Simulation summary

HSE06 predicts that RhKSe₂ (P-3m1) has a theoretical VBM–CBM gap of 1.8 eV.

HSE06+D3(BJ) gives Zr₂SSeTe₂ (P3m1) (+1% [11-20] uniaxial strain, lateral dimensions fixed) a theoretical VBM–CBM gap of 0.0 eV.

HSE06 gives Sn₂Pb₃CdSe₄Te₂ (C2) a theoretical VBM–CBM gap of 0.5 eV.

DD-PBE0 gives ScGaRb₂O₄ (P2/m) (lattice parameters set to K₂GaScO₄ values) a theoretical VBM–CBM gap of 5.9 eV.

r2SCAN gives Zn₂HgCa₃Te₆ (P3m1) a theoretical VBM–CBM gap of 1.0 eV.

MS-PBEl gives VTa₂ (I4/mmm) a theoretical VBM–CBM gap of 0.0 eV.

HSE06 predicts that LaLiSe₂ (R-3m) has a theoretical VBM–CBM gap of 2.5 eV.

DD-RSH-CAM predicts that Ta₂SrO₆ (C2/m) has a theoretical VBM–CBM gap of 7.6 eV. Measurements on Ta2SrO6 (orthorhombic, Pnma) find a band gap of 4.4 eV.

r2SCAN+rVV10 predicts that Sn₂S₂SeTe (P3m1) has a theoretical VBM–CBM gap of 0.0 eV.

HSE06+D3(BJ) gives ZrHf₂Se₂Te₄ (P3m1) a theoretical VBM–CBM gap of 0.0 eV.

WC gives Ta₂CaBa₃O₉ (P-3m1) a theoretical VBM–CBM gap of 3.3 eV.

CAM-B3LYP gives 1T-HfSe₂ (P-3m1) (-1% uniaxial strain parallel to [11-20]) a theoretical VBM–CBM gap of 3.6 eV. In the lab, unstrained HfSe2 (1T octahedral layered, P-3m1) shows a band gap of 1.13 eV.

HSE06 predicts that Ba2Zn4AlGaCd2 (Amm2) has a theoretical VBM–CBM gap of 0.0 eV.

r2SCAN predicts that ordered InP₀.₈Sb₀.₂ (Cm) has a theoretical VBM–CBM gap of 0.4 eV.

PBEsol predicts that CdP2 (Pna21) has a theoretical VBM–CBM gap of 1.4 eV. Experimentally, CdP2 (phase not stated) has a band gap of 2.02 eV.

optB86b-vdW gives Ga3AlPAs3 (Pmm2) (+3% biaxial strain in the (001) plane) a theoretical VBM–CBM gap of 0.5 eV.

HSE06 predicts that In5Si (P2/m) has a theoretical VBM–CBM gap of 0.0 eV.

HSE06 predicts that ordered Mg₀.₅Zn₀.₅Te (P-4m2) ((001) biaxial strain, ε = -2.25%) has a theoretical VBM–CBM gap of 2.6 eV.

HISS predicts that RuPdNi2 (P4/mmm) (on the lattice of MnPdNi2) has a theoretical VBM–CBM gap of 0.0 eV.

GLLB-SC gives TlAgCd2F4Cl2 (I4mm) (at 1 GPa) a theoretical VBM–CBM gap of 2.8 eV.

LDA predicts that Ag3PS4 (P-43m) has a theoretical VBM–CBM gap of 0.0 eV. When Ag3PS4 (Pmn21) is measured, the optical gap is 2.43 eV (at room temperature, by diffuse reflectance).

HSE06 gives BiSbOS₂ (Ima2) a theoretical VBM–CBM gap of 1.6 eV.

PBEsol+SOC predicts that SnRhCo₂Y₂ (C2/m) (lattice parameters set to Y₂Co₂RhGe values) has a theoretical VBM–CBM gap of 0.0 eV.

HSE06@PBE predicts that K₂S (Fm-3m) (+3% [111] uniaxial strain, lateral dimensions fixed) has a theoretical VBM–CBM gap of 3.3 eV.

LDA predicts that Ga3BP4 (R3m) (+2% uniaxial strain along [0001]) has a theoretical VBM–CBM gap of 0.9 eV.

HSE06 gives zinc-blende ZnS (F-43m) (+1% uniaxial strain along [001]) a theoretical VBM–CBM gap of 3.4 eV. As measured, unstrained ZnS (sphalerite, F-43m) has a band gap of 3.6 eV (at Γ).

LDA predicts that PdCuHf₂ (Fm-3m) has a theoretical VBM–CBM gap of 0.0 eV.

HSE06 gives SnCdPb₂S₄ (R-3m) a theoretical VBM–CBM gap of 0.8 eV.

PBEsol predicts that Ta₂O₅ (Pmmn) ((001) biaxial strain, ε = -1%) has a theoretical VBM–CBM gap of 2.4 eV. Experimentally, unstrained Ta2O5 (orthorhombic) has a band gap of 4.1 eV.

r2SCAN gives GaB₂N₂P (I-4m2) (pressurized to 6 GPa) a theoretical VBM–CBM gap of 1.2 eV.

HSE06 gives AuRb₂Cl (Fm-3m) a theoretical VBM–CBM gap of 4.0 eV.

HSE06 predicts that Li3N (Pm-3m) has a theoretical VBM–CBM gap of 1.7 eV. Experimentally, Li3N (P6/mmm) has a band gap of 2.2 eV (300 K).